DFT results

According to PET-OMAD-S (machine-learned potential), α-aluminum fluoride (space group R-3c, rhombohedral) has a B<sub>0</sub> of 37 GPa. As measured, it has a bulk modulus of 53.06 GPa (powder, 295 K, diamond-anvil X-ray diffraction).
At the PBEsol level, Cu (space group Fm-3m) shows a B<sub>0</sub> of 166 GPa. As measured, Cu (Fm-3m) has a bulk modulus of 137 GPa (fcc, 298 K).
According to MACE-MPA-0 (machine-learned potential), hcp zinc has a B<sub>0</sub> of 55 GPa. In the lab, it shows a bulk modulus of 72 GPa (hcp).
According to PBEsol, rutile-type silica has a B<sub>0</sub> of 293 GPa. In experiments on SiO2 (P42/mnm), the bulk modulus is 313 GPa (stishovite (rutile type), fitted with K' = 1.7).
According to PET-MAD-S 1.6 (machine-learned potential), B2 AuLu (space group Pm-3m, cubic) has a B<sub>0</sub> of 95 GPa.
According to PBEsol, Zn<sub>2</sub>MgS<sub>2</sub>Se (space group I-4m2, tetragonal) has a B<sub>0</sub> of 67 GPa.
According to PBE, magnesium oxide (MgO) (space group Fm-3m, cubic) has a B<sub>0</sub> of 150 GPa. Experiment gives it a bulk modulus of 159.9 GPa (isothermal, acoustic).
According to PET-OMAD-S (machine-learned potential), Au<sub>2</sub>CuY<sub>3</sub> (space group P-3m1, trigonal) has a B<sub>0</sub> of 84 GPa.
According to PET-OMAD-S (machine-learned potential), face-centered cubic gold (at p = 12 GPa) has a B<sub>0</sub> of 225 GPa. Experimentally, Au (fcc, Fm-3m) at ambient pressure has a bulk modulus of 173 GPa.
According to PBEsol, WSiAs (space group P4/nmm, tetragonal) has a B<sub>0</sub> of 187 GPa.
According to PBEsol, AuCu3-type Pt<sub>3</sub>Y has a B<sub>0</sub> of 196 GPa.
According to PBEsol, Al<sub>3</sub>CuAg (space group P3m1, trigonal) has a B<sub>0</sub> of 101 GPa.
According to PET-OMAD-S (machine-learned potential), GeSi7 (space group P3m1) has a B<sub>0</sub> of 83 GPa.
At the PBEsol level, α′-InAg<sub>3</sub> (space group Pm-3m, cubic) (at p = 5 GPa) shows a B<sub>0</sub> of 132 GPa.
At the TPSS level, half-Heusler FeTaSb shows a B<sub>0</sub> of 187 GPa.
At the PBEsol level, Heusler TiCu2In (space group Fm-3m) shows a B<sub>0</sub> of 135 GPa.
At the PBEsol level, alpha-gallium nitride shows a B<sub>0</sub> of 189 GPa. Experiment gives it a bulk modulus of 210 GPa (hexagonal, Voigt average of measured single-crystal stiffnesses).
At the PBEsol level, rock-salt CsF (space group Fm-3m) shows a B<sub>0</sub> of 26 GPa. Experimentally, it has a bulk modulus of 23.5 GPa (rock-salt).
At the r2SCAN level, MoTiGe<sub>2</sub> (space group P4mm, tetragonal) shows a B<sub>0</sub> of 161 GPa.
At the PBEsol level, Au<sub>2</sub>Lu (space group Fd-3m, cubic) shows a B<sub>0</sub> of 130 GPa.
According to PET-MAD-S 1.6 (machine-learned potential), Nb<sub>2</sub>TaCN<sub>2</sub> (space group P-6m2, hexagonal) has a B<sub>0</sub> of 267 GPa.
At the PBEsol level, γ-CuTi shows a B<sub>0</sub> of 146 GPa.
According to PET-OMAD-S (machine-learned potential), Nb<sub>2</sub>MoZrN<sub>4</sub> (space group P-6m2, hexagonal) has a B<sub>0</sub> of 288 GPa.
At the PET-OMAD-S (machine-learned potential) level, Ga<sub>3</sub>P<sub>2</sub>Sb (space group I-4m2, tetragonal) shows a B<sub>0</sub> of 66 GPa.